Within PBE+D3(BJ), HfTiN2Cl2 in Pmm2, no. 25 is found to have a volume of 17.8 Å³/atom.
Within PBE+D3, Cd3F2Br2Cl2 in Fmmm, no. 69 is found to have a volume of 29.1 Å³/atom.
intermetallic Pt4Ag4MgPb3 in Pmm2, no. 25 was studied in DFT (LDA), where its volume equals 18.6 Å³/atom.
Within PBEsol+D3, sodium hexafluoroarsenate in Fm-3m, no. 225 is found to have a volume of 16.8 Å³/atom.
LiBiO3 in R-3c was studied in MACE-MPA-0 (machine-learned potential), where its volume equals 12.5 Å³/atom.
Within PET-MAD-S 1.6 (machine-learned potential), Li2SnN2 (lithium tin nitride) in P-3m1, no. 164 is found to have a volume of 9.9 Å³/atom.
Experiment gives Si (Fd-3m) a volume of 20.02 Å³/atom (diffraction). Within revPBE, diamond cubic silicon in Fd-3m, no. 227 is found to have a volume of 20.8 Å³/atom.
Within PET-MAD-S 1.6 (machine-learned potential), Cd3HgMgTe5 (cadmium mercury magnesium telluride) in Cm, no. 8 is found to have a volume of 35.0 Å³/atom.
Cs4LiAgV2O8 in Cm, no. 8 was studied in DFT-PBEsol, where its volume equals 19.3 Å³/atom.
ordered Sc0.75Al0.25N in C2/m, no. 12 was studied in CHGNet 0.3.0 (machine-learned potential), where its volume equals 10.7 Å³/atom.
Within DFT (LDA), In4As2NSb in Pm, no. 6 is found to have a volume of 25.4 Å³/atom.
Within DFT-PBE, RuCoNiPdSi8 in R3m, no. 160 is found to have a volume of 14.4 Å³/atom.
W2MoGe2Si4 in C2/m, no. 12 was studied in DFT-r2SCAN, where its volume equals 14.0 Å³/atom.
In the lab, ZrAl3 (I4/mmm) shows a volume of 17.26 Å³/atom (diffraction). Within DFT-PBEsol, D023 zirconium trialuminide is found to have a volume of 17.1 Å³/atom.
Within DFT-PBEsol, zinc-blende GaSb in F-43m is found to have a volume of 28.5 Å³/atom.
ordered CdTe0.5Se0.5 in Cm, no. 8 was studied in Stillinger-Weber (force field), where its volume equals 30.7 Å³/atom.
PbMgSe2 in R-3m was studied in DFT-PBEsol, where its volume equals 24.3 Å³/atom.
Within PET-OMat-S+D3(BJ) (machine-learned potential), InGa3AlP4As in Cm, no. 8 is found to have a volume of 21.6 Å³/atom.
L12 Ni3Pt in Pm-3m, no. 221 was studied in DFT-PBE, where its volume equals 12.2 Å³/atom.
Within EAM (force field), intermetallic MgAg2 in Cmcm, no. 63 is found to have a volume of 18.7 Å³/atom.
intermetallic SrAl4 in I4/mmm, no. 139 was studied in MACE-MPA-0 (machine-learned potential), where its volume equals 22.1 Å³/atom.
Experiment gives WS2 (R3m) a volume of 17.74 Å³/atom (diffraction). 3R-WS2 in R3m was studied in GFN1-xTB (tight binding), where its volume equals 16.9 Å³/atom.
TeSe in C2, no. 5 was studied in DFT-PBEsol, where its volume equals 27.9 Å³/atom.
BeBrCl in Ima2 was studied in r²SCAN+D3(BJ), where its volume equals 24.2 Å³/atom.